Calculations on SnGe2Si3N8 (Pm) (+2.4% biaxial strain in the (010) plane, other dimensions held) with r²SCAN yield a static dielectric constant of 9.5. Calculations on CuPt-ordered Ga2PAs with PET-OMat-S+D3(BJ) (machine-learned potential) yield a heat of formation of -0.34 eV per atom. Calculations on Zr2S2TeSe (P3m1) with PBE+D3(BJ) yield a heat of formation of -1.39 eV per atom. Calculations on CdCrSe2 (R3m) (+2% uniaxial strain along [11-20]) with GGA-PBEsol yield a mean transverse normal strain of -0.864 %. With PBEsol+D3(BJ), we obtain for mercury(II) oxide (HgO) (P63mc) (remark: doubtful: it relaxed to a cell whose proportions differ from the given one's by over 8%) a lowest ω_opt(Γ) (< 0 if imaginary) of 47.18 cm⁻¹. Calculations on GaAlO3 (R-3) (+2.4% strain along [0001], no Poisson relaxation) with HSE06@PBE yield a computed E_gap of 5.20 eV. Experiment gives GaAlO3 (alloy, R-3c) a band gap of 6.45 eV (film, XPS energy-loss onset). Calculations on AuNiIn8 (C222) with GGA-PBE yield a calculated density of 8.002 g/cc, a ⟨dNN⟩ of 2.735 Å, a lattice parameter along the a axis of 6.418 Å, a length of lattice vector b of 11.83 Å, a unit-cell parameter c of 6.421 Å and a Ni-site bond length averaged over the 8 nearest neighbours of 2.720 Å. With MEAM (force field), we obtain for B2 CoFe (Pm-3m) ((001) plane strained biaxially by -2%) an average volume per atom of 11.6 A^3/atom. Experiment gives unstrained CoFe (Pm-3m) a volume of 11.66 Å³/atom (diffraction). With PET-MAD-S 1.6 (machine-learned potential), we obtain for Li3AuBr4 (I4/mmm) a Hill-averaged shear modulus GH of 13.61 GPa, a Young's modulus (Voigt–Reuss–Hill average) of 35.90 GPa, an elastic stiffness constant C11 of 71.03 GPa, an elastic stiffness constant C12 of 32.89 GPa, an elastic stiffness constant C13 of 19.48 GPa and an elastic stiffness constant C33 of 36.01 GPa. With HSE06@PBE, we obtain for GeSi3 (P3m1) ((0001) plane strained biaxially by -1.5%) a computed E_gap of 0.91 eV. Calculations on pyrochlore Bi2Sn2O7 (Fd-3m) (-1% uniaxial strain along [001]) with GGA-PBE yield a CBM effective mass of 0.39 mₑ. Calculations on NbMo2CrN4 (P2/m) with PET-OMat-S (machine-learned potential) yield an average volume per atom of 9.9 A^3/atom. With GGA-PBEsol, we obtain for GeSiO4 (I41md) a lattice parameter along the a axis of 6.096 Å, a unit-cell parameter c of 5.576 Å, a calculated density of 5.280 g/cc and a ⟨dNN⟩ of 1.791 Å. Calculations on TaIrAl2 (I-4m2) with GGA-PBE yield a density of states at the Fermi level of 0.560 states/eV per atom and a Fermi-surface average of vF of 3.469 10⁵ m/s. With GLLB-SC, we obtain for Cd5PbS6 (Cm) (same cell size and shape as Cd5HgS6) a CBM effective mass of 0.32 mₑ. Calculations on Ni2Ti2N3F3 (R3) ((0001) plane strained biaxially by +2%) with GGA-PBE yield a strain component in the direction normal to (0001) of -1.660 %. Calculations on magnesium silicide (Mg2Si) (Fm-3m) (same cell size and shape as Mg2Ge) with GGA-PBE yield a computed E_gap of 0.25 eV. As measured, unstrained Mg2Si (antifluorite, Fm-3m) has a band gap of 0.77 eV (0 K, indirect). With GGA-PBEsol, we obtain for dizirconium silicide (Zr2Si) (I4/mcm) a DOS within ~0.2 eV of EF of 0.537 states/eV per atom. Calculations on GaAl5P3As3 (P3m1) (at a pressure of 1 GPa) with r²SCAN yield a lattice parameter along the a axis of 3.926 Å, a unit-cell parameter c of 19.24 Å, a calculated density of 3.378 g/cc, a ⟨dNN⟩ of 2.387 Å, a distance from aluminum to the closest atom in its first coordination shell of 2.360 Å and a maximum distance from Al to its first-shell neighbors of 2.445 Å. With GGA-PBEsol, we obtain for Cu3Te2Se (P-6m2) a computed E_gap of 0.00 eV. Calculations on vacancy-ordered double perovskite Rb2SnCl6 (Fm-3m) with SevenNet-0 (machine-learned potential) yield an average volume per atom of 31.9 A^3/atom. In experiments on Rb2SnCl6 (Fm-3m), the volume is 28.94 Å³/atom (diffraction). With LDA, we obtain for Ti2Sn2S7Se (P3m1) (uniaxially strained by +1.2% along [1-100]) an average volume per atom of 20.3 A^3/atom. Calculations on KLaC2O6 (Cm) ((001) plane strained biaxially by +3%) with GGA-PBEsol yield a maximum distance from C to its first-shell neighbors of 1.322 Å and a strain component in the direction normal to (001) of -2.573 %. Calculations on Fe2RuNi (P2/m) with SCAN (remark: doubtful: it includes the strain energy of another functional's geometry) yield a heat of formation of 0.10 eV per atom. With r²SCAN+D3(BJ), we obtain for PbHgTe2 (R3m) ((0001) plane strained biaxially by +3.6%) an average volume per atom of 39.6 A^3/atom. Calculations on Cd7SSe2Te4 (Cm) ((001) plane strained biaxially by -0.8%) with Stillinger-Weber (force field) yield an average volume per atom of 30.4 A^3/atom. Calculations on SrAl2SnO6 (R32) with MACE-MPA-0 (machine-learned potential) yield a lowest ω_opt(Γ) (< 0 if imaginary) of -230.0 cm⁻¹. Calculations on MnCo3P4O16 (Pm) with r²SCAN yield a net magnetization of 0.17 μ_B/atom. Calculations on CdSiN2 (R3m) (on the lattice of ZnSiN2) with PET-OMat-S (machine-learned potential) (remark: without LO-TO splitting) yield a highest phonon wavenumber at q = 0 (without LO–TO splitting) of 1189 cm⁻¹. Calculations on rock-salt hafnium mononitride (Fm-3m) with LDA (remark: without LO-TO splitting) yield a highest phonon wavenumber at q = 0 (without LO–TO splitting) of 527 cm⁻¹. With TPSS, we obtain for Ta2MoWSi8 (C222) (remark: doubtful: it includes the strain energy of another functional's geometry) a heat of formation of -0.42 eV per atom. Calculations on GaAlN2O8 (C2) ((001) plane strained biaxially by -1.6%) with mBJ yield a computed E_gap of 6.92 eV.